Formula, Space group, Method, Remark, Result, experiment
Fe3Sn2S2, R-3m, r2SCAN, -, volume 17 Å³/atom, -
La14Ti12O45, P-3, r2SCANh, without LO-TO splitting, top optical phonon 825 cm-1, -
NaB3C, Pnma, r2SCAN, -, density 2.60 g/cm³; energy above competing phases 107 meV/atom; cohesive energy 5.51 eV/atom, -
hexagonal Ga2S3, P61, r2SCAN, -, volume 22 Å³/atom, "Ga2S3 (Cc): volume = 21.34 Å³/atom (294 K, diffraction)"